We ran DFT (PBEsol) on ordered PbTe₀.₂₅S₀.₂₅Se₀.₅ [I4/mmm, tetragonal] and found that its formation energy is -0.47 eV/atom. When a neutral Pb interstitial in matlockite (PbFCl) [P4/nmm] (24-atom cell, from the pure elements) is calculated with DFT (PBE), the formation energy is 4.02 eV. We ran PET-OMAD-S (machine-learned potential) on ordered CsAuBr₁.₅Cl₁.₅ [Fmm2, orthorhombic] and found that its bulk modulus is 14 GPa. When ordered InP₀.₅Sb₀.₅ [P3m1, trigonal] is calculated with DFT (PBE), the volume is 31.3 Å³/atom. We ran DFT (PBE) on the (010) surface of HfZrTiN₃ [Imm2, orthorhombic] (6.7 Å thick film) and found that its surface energy is 1.35 J/m2. When neutral Sc on the Al site (Sc_Al) (site 2 of 2) in ScGa₃Al₂N₆ [P3m1, trigonal] (pure-element reservoirs, 36-atom supercell) is calculated with SevenNet-l3i5 (machine-learned potential), the formation energy is -0.51 eV. We ran PET-OMat-S (machine-learned potential) on β-AlH₃ and found that its bulk modulus is 33 GPa. As measured, AlH3 (R-3c) has a bulk modulus of 45.3 GPa (powder, synchrotron X-ray diffraction in a diamond anvil cell to about 50 GPa). We ran DFT (PBEsol) on a neutral In vacancy (V_In) in InAlO₃ [C2/m, monoclinic] (30-atom simulation cell) and found that its mean outward shift of the defect site's first shell of neighbours is 0.206 Å and its largest shift of a host atom is 0.428 Å. We ran r2SCAN meta-GGA on AlIn [P4/mmm] and found that its resistivity times mean free path, ρλ (along c) is 5.131 10⁻¹⁶ Ω m². We ran DFT (PBE) on a sheet of Sb₂Te₃ (at an in-plane biaxial strain of -2%) and found that its lattice constant a is 4.224 Å and its height between the outermost atoms is 7.558 Å. We ran DFT-LDA on ordered MgI₁.₂₅Br₀.₇₅ [Cm, monoclinic] and found that its theoretical band gap is 3.39 eV. When the (11-20) surface of K4ZnP2 [R-3m] (14.1 Å film) is calculated with LAK (remark: doubtful: it includes the strain energy of another functional's geometry), the surface energy is 0.36 J/m2. When 3R-WS₂ is calculated with r²SCAN+rVV10, the theoretical smallest direct gap is 1.977 eV. Experimentally, it has a smallest direct gap of 2.06 eV (3R, 77 K, A exciton transition energy, exciton binding not added). When the (001) surface of rock-salt TiN (10.5 Å thick film) is calculated with DFT (PBE), the density of states within about 0.2 eV of the Fermi level is 0.418 states/eV per atom. When a Cl-on-O substitution (Cl_O) (site 2 of 4) in ordered Ba₀.₅Sr₀.₅RuO₃ [Amm2, orthorhombic] (site fraction 1/18) is calculated with DFT (PBE), the substitution energy is 2.25 eV. When a sheet of ordered W₀.₅Mo₀.₅S₂ [Cm, monoclinic] (1 monolayer) is calculated with PBE+rVV10L, the ionization energy is 5.82 eV. We ran HSE06 hybrid DFT on a sheet of TiS₃ [P2₁/m, monoclinic] (1 monolayer) and found that its theoretical band gap is 1.14 eV. When bulk TiS3 (P21/m) is measured, the band gap is 1.0 eV. We ran WC on ordered PbSe₀.₂₅S₀.₇₅ [Pm3̄m, cubic] (remark: doubtful: it includes the strain energy of another functional's geometry) and found that its energy of mixing from PbSe and PbS in the Fm-3m structure is 10.31 meV/atom. When TiSnS₂Se₂ [Cm, monoclinic] is calculated with r²SCAN+rVV10, the density of states within about 0.2 eV of the Fermi level is 0.195 states/eV per atom. When Sb₆SeTe₈ [Cm, monoclinic] is calculated with PBE+D3(BJ), the theoretical gap between filled and empty levels is 0.113 eV. When a neutral Ba vacancy (4-fold site) in Ba3Au2 [R-3] (30-atom cell) is calculated with r2SCAN meta-GGA, the density of states within about 0.4 eV of the Fermi level is 0.802 states/eV per atom. We ran DFT (PBEsol) on the (101) surface of TlGaTe₂ [I4/mcm, tetragonal] (5.3 Å thick film) and found that its surface energy is 0.19 J/m2. We ran r2SCAN meta-GGA on a neutral Ge vacancy (V_Ge) in ordered RuGe₀.₂₅Si₀.₇₅ [R3, rhombohedral] (pure-element reservoirs, 32-atom supercell) and found that its formation energy is 2.30 eV. When FePtNi [P3m1] is calculated with DFT-LDA, the density of states within about 0.2 eV of the Fermi level is 0.911 states/eV per atom, the mean Fermi velocity is 3.863 10⁵ m/s, the spin polarisation near the Fermi level is -58.36 % and the largest spin moment on one atom is 2.782 μB. When a neutral Ge vacancy (V_Ge) (4-fold site) in ordered Ge₂.₅Si₀.₅N₄ [F4̄3m, cubic] (pure-element reservoirs, 28-atom supercell) is calculated with MACE-MPA-0+D3(BJ) (machine-learned potential), the formation energy is 6.71 eV. When the (001) surface of epsilon-FeSi [P2₁3, cubic] (4.4 Å thick film) is calculated with r2SCAN meta-GGA, the surface energy is 1.97 J/m2. We ran DFT-LDA on a neutral Te interstitial in BaZrTe6 [Amm2] (32-atom cell) and found that its density of states within about 0.4 eV of the Fermi level is 0.396 states/eV per atom. We ran DFT (PBEsol) on Pb substituting for Al in Ti3AlC [Pm-3m] (14.3% Pb) and found that its density of states within about 0.4 eV of the Fermi level is 0.709 states/eV per atom. When Ru [Im3̄m, cubic] is calculated with DFT (PBE), the lattice constant a is 3.053 Å, the density is 11.79 g/cm³, the mean distance to the nearest neighbour is 2.644 Å and the mean distance from Ru to its 8 nearest neighbours is 2.644 Å. In experiments on Ru (hexagonal close packed, P63/mmc), the density is 12.2 g/cm³. We ran PBE+D3(BJ) on the (100) surface of MgZn3S4 [Pmn21] (7.7 Å film) and found that its theoretical band gap is 3.24 eV. Experiment gives Zn0.75Mg0.25S (alloy, P63mc) a band gap of 3.95 eV (film, 300 K, optical transmission). We ran DFT (PBEsol) on ordered In₀.₅Al₀.₅Sb [P4̄m2, tetragonal] and found that its volume is 31.8 Å³/atom. We ran DFT (PBE) on a Cl-on-S substitution (Cl_S) in HgAl₂S₄ [P4̄2m, tetragonal] (25% Cl substitution) and found that its lattice constant a is 5.176 Å, its lattice constant c is 7.217 Å, its mean distance from the doped site to its 3 nearest neighbours is 2.752 Å and its change in volume per atom is 18.86 %.